Calculated properties

Formula	Symmetry	System	Functional	Remark	Result	observed
AgBiP2S6	P-1	-	HSE06	-	computed direct band gap 2.14 eV; computed band-gap energy (incl. SOC) 1.56 eV	band gap 1.7 eV (powder, 295 K, diffuse reflectance)
cubic Ir7Mg	Fm-3m	-	r²SCAN	-	formation energy per atom -0.15 eV per atom	-
SrTa11Si24	C2	-	r²SCAN	-	formation energy per atom -0.32 eV per atom	-
tetragonal Co4Y3B4N3	I4/mmm	-	r²SCAN	-	volume per atom 10.8 Å3/atom	-
tetragonal In4Ag8Sr	I4/mmm	(101) surface	r²SCAN	on the first side of (101), next to In and Sr	r2SCAN H2* dissociation barrier 0.62 eV; activation barrier Ea for dissociative adsorption of H2(g) calculated with the r2SCAN functional 0.522 eV; r2SCAN transition-state energy for H2 dissociation 0.52 eV	-
monoclinic ordered Mg1.5Cd0.5Au3	P21/m	(001) surface	r²SCAN	-	surface energy per unit area 0.91 J/m2	-
Heusler MnRh2Ge	-	-	the study of a magnetic slab (r2SCAN)	-	surface moment enhancement Δm of the element with the largest magnetic moment 0.31 Bohr magnetons	-
BaBi2O6	P-31m	-	HSE06	-	computed direct band gap 2.86 eV	band gap 2.6 eV (powder, 295 K, diffuse reflectance)
GaV3O9	P21/m	-	HSE06	-	smallest HSE06 direct gap between the first and second conduction bands near the band edge (up to 5 eV) 0.24 eV	-
rhombohedral Al4Hf2C5	R-3m	-	r²SCAN	-	ρ 6.73 g/cc; E_hull (compound itself excluded from the hull) 19 meV atom⁻¹; cohesive energy per atom 6.47 eV per atom; N(EF) 0.16 per eV per atom	-
monoclinic RuNi3V4Zr4	Pm	-	r²SCAN	-	volume per atom 15.6 Å3/atom	-
MnAlSiO5	Pnnm	gap: HSE06, wavelength: 589, thickness: 500	an independent-particle absorption spectrum (r2SCAN+U, shifted to HSE06's gap)	-	computed blueshift of the optical absorption onset from the electronic band gap 0.19 eV; real refractive index (589 nm) 1.77; birefringence Δn at 589 nm 0.128	-
LiSbTeO6	P-31c	-	r²SCAN	-	bulk elastic modulus 73 GPa	-
Zn4V2O9	P21	-	r2SCAN+U	-	net spin moment 0.00 μ_B/atom	-
Hf2AlN MAX phase	P63/mmc	-	HSE06	-	formation energy per atom -1.13 eV per atom	-
monoclinic In2HgSe3	C2/m	V_In⁰, In-rich	r2SCAN+rVV10	-	defect formation enthalpy ΔHf 2.72 eV	-
triclinic silver ditungstate (Ag2W2O7)	P-1	-	HSE06	-	volume per atom 14.9 Å3/atom	volume 13.88 Å³/atom (diffraction)
orthorhombic Ru3NbTa2	Pmma	(011) surface	r²SCAN	-	surface energy per unit area 2.55 J/m2	-
NaLiMn2Fe4(PO4)6	P1	-	r2SCAN+U	-	modulus of rigidity (G) 51 GPa; Young's modulus 131 GPa	-
Heusler AlNi2Sc	-	(331) surface, no spin	r²SCAN	-	surface energy per unit area 1.82 J/m2	-
Mg7Zn16BiAs16	C2/m	-	B3LYP	-	volume per atom 20.6 Å3/atom	-
orthorhombic Zr4SiTe2	Pnma	-	r²SCAN	-	formation energy per atom -0.83 eV per atom	-
alpha-Sn3Co	-	-	LDA	-	ρ 8.78 g/cc; E_hull (compound itself excluded from the hull) -2 meV atom⁻¹; N(EF) 0.39 per eV per atom	-
orthorhombic Cu3GeO4	Pmn21	-	r2SCAN+rVV10	the magnetic order is undecided	max. atomic moment 0.35 Bohr magnetons; net magnetization 0.13 T; spin polarization ratio at the Fermi energy (absolute value) 100 %; ferromagnetic stabilization energy relative to the lowest competing magnetic order 0.0 meV per magnetic atom	-
Nb4SiC3 MAX phase	-	(0001) surface, slab: large	r²SCAN	-	DFT-r2SCAN adsorption energy of atomic fluorine -1.989 eV	-
In2BiAs	P-4m2	-	r2SCAN+rVV10	-	elongation of the equilibrium crystal shape 1.01; flatness of the minimum-surface-energy crystal shape 1; area fraction of the dominant facet family in the Wulff shape 63 %; weighted surface energy γ̄ (Wulff shape) 0.495 J/m2; E_f of a 5 nm nanoparticle -0.024 eV per atom; equilibrium morphology sphericity 0.93	-
monoclinic Hg2CsBr5	P21/m	no spin	r2SCAN+rVV10	-	formation energy per atom -0.95 eV per atom	-
1T-HfSe2	P-3m1	-	optB86b-vdW	-	volume per atom 24.9 Å3/atom	-
triclinic NbTiSbO6	P-1	-	r²SCAN	-	volume per atom 12.3 Å3/atom	-
tetragonal HgAg2SiTe4	I-4	-	HSE06	-	computed direct band gap 1.17 eV; computed band-gap energy (incl. SOC) 0.90 eV	-
rhombohedral Cu3Li2KAs2	R-3m	(0001) surface	r²SCAN	-	DFT-r2SCAN adsorption energy of atomic hydrogen 0.78 eV; DFT-r2SCAN adsorption energy of atomic oxygen 0.62 eV; difference in adsorption energies (H minus O) at the r²SCAN level 0.16 eV	-
CoSi26C27	F-43m	-	r²SCAN	-	formation energy per atom -0.23 eV per atom	-